[r2SCAN meta-GGA] TaWGe2Si2 (space group Amm2) (remark: doubtful: it includes the strain energy of another functional's geometry): formation energy per atom = -0.15 eV/atom
[PBE+D3(BJ)] Al2TeSe (space group R3m), sheet, 1 layer (remark: doubtful): electron affinity = 3.77 eV
[PET-OMAD-S (machine-learned potential)] Ti2HfCN2 (space group P3m1, #156), neutral B interstitial (B_i), 24-atom cell, from the pure elements: defect formation enthalpy ΔHf = 3.20 eV
[PBE+D3] Sn2SSe2Te (space group P3m1, #156), Bi at the Te position (Bi_Te), under -1% of biaxial strain in the (0001) plane (on the ordered crystal's own axes), 1 in 4: density of states within about 0.4 eV of the Fermi energy = 0.311 states/eV per atom
[WC] CoFe (space group Cmmm, #65), (100) facet, 6.9 Å film: magnetic moment = 2.25 μB per atom
[DFT-LDA] tetradymite Bi2Te2S, 2D sheet, 1 layer: me* = 0.09 m0
[DFT-LDA] SnPbS2 (space group P4/mmm, #123), (110) facet, 5.9 Å film: electron affinity = 3.25 eV
[PBE+D3(BJ)] SrCa3Pb12 (space group Im-3m, #229), neutral N interstitial (N_i), 32-atom cell (remark: doubtful): density of states within about 0.4 eV of the Fermi energy = 0.604 states/eV per atom
[HSE06 hybrid DFT] Al5PAs3Sb (space group Imm2, #44), (010) facet, 8.2 Å film: electron affinity = 3.99 eV
[Vashishta (force field)] α-quartz silicon(IV) oxide (space group P3_221, #154): atomic volume = 12.6 Å^3/atom [experiment: volume = 12.56 Å³/atom (diffraction)]
[vdW-DF-C09] HfZrO4 (hafnium zirconate) (space group I4_1/a, #88), (110) facet, 3.6 Å film: electron affinity = 2.49 eV
[GGA-PBE] TiAs (space group P63/mmc), Pb substituting for As (site 2 of 2), 1 in 16: substitution energy = 2.14 eV